First-principles data

compound  space group  system  method  remark  result  experiment
rhombohedral NiTiSi4  No. 166  (11-20) surface plane, 3.6 Å film  DFT-LDA  -  DOS within ~0.2 eV of E_F 0.494 states/eV per atom  -
ZrN  -  (10-10) film, about 8 Å thick, with P for the outermost N  DFT (PBEsol)  -  work function 4.88 eV  -
TiVSi4  Amm2  (010) surface, 7.0 Å film  DFT (PBEsol)  doubtful: it includes the strain energy of another functional's geometry  surface energy σ 2.10 J m-2  -
orthorhombic Ti3HfSi2Ge2  No. 69  -  DFT (PBEsol)  doubtful: it includes the strain energy of another functional's geometry  excess enthalpy over a mechanical mixture of Pmmm Ti2SiGe and Pmmm Hf2SiGe 18.41 meV per atom  -
SnSSe  P63mc  neutral S-on-Se antisite, under +1.6% of biaxial strain in the (0001) plane (on the ordered crystal's own axes), 24-atom cell, from the pure elements  PBE+D3  -  energy of formation -0.17 eV  -
monoclinic NbTaTe4Se4  No. 3  -  PBE+SOC  -  DOS within ~0.4 eV of E_F 0.316 states/eV per atom  -
hexagonal molybdenum mononitride (MoN)  No. 194  v_Mo⁰ defect (site 1 of 2), 32-atom cell  r2SCAN meta-GGA  -  DOS within ~0.4 eV of E_F 0.350 states/eV per atom  -
β-indium monoselenide  -  freestanding sheet, 3 layers  PBE0@PBE  -  theoretical smallest valence-to-conduction band gap at the same k-point 2.010 eV  bulk InSe (P63/mmc): band gap = 1.34 eV (single crystal, 17 K, optical absorption edge)